Computed values

## In$_{2}$PAs in P-4m2
MACE-MPA-0 (machine-learned potential) results
mean atomic volume: 28 Å³ per atom

## NbN in Fm-3m, at 1.5 GPa
PET-OMAD-S (machine-learned potential) results
mean atomic volume: 10 Å³ per atom
measured: NbN (Fm-3m) at ambient pressure: volume = 10.50 Å³/atom (diffraction)

## Ba$_{2}$LaNbO$_{6}$ in Fm-3m
RPBE results
mean atomic volume: 17 Å³ per atom
measured: Ba2LaNbO6 (C2/m): volume = 16.10 Å³/atom (diffraction)

## ScCo6InN2 in P4/mmm, -2% biaxial strain in the (001) plane
PET-OMat-S (machine-learned potential) results
mean atomic volume: 11 Å³ per atom

## AgSrLaTeO$_{6}$ in F-43m
r2SCAN results
mean atomic volume: 14 Å³ per atom

## Ni$_{2}$InSn in Pmm2
PBE results
mean atomic volume: 17 Å³ per atom

## CoPdSi$_{2}$ in P2$_{1}$, ε$_{biax}$ = -4.5% in the (001) plane
PET-OMat-S (machine-learned potential) results
mean atomic volume: 12 Å³ per atom

## ε-Ti2N in P42/mnm
PBEsol results
mean atomic volume: 12 Å³ per atom
measured: volume = 12.37 Å³/atom (diffraction)

## CaF2-type nickel disilicide
r2SCAN results
mean atomic volume: 13 Å³ per atom
measured: volume = 13.17 Å³/atom (diffraction)

## Pb$_{3}$SnTe$_{4}$ in P4/mmm
PBEsol results
mean atomic volume: 33 Å³ per atom

## Ti$_{4}$AlN$_{5}$ in R-3m
PBE results
mean atomic volume: 9 Å³ per atom

## Pt$_{6}$TiSi$_{2}$ in P-6, ε$_{biax}$ = -3% in the (0001) plane
rSCAN results
mean atomic volume: 15 Å³ per atom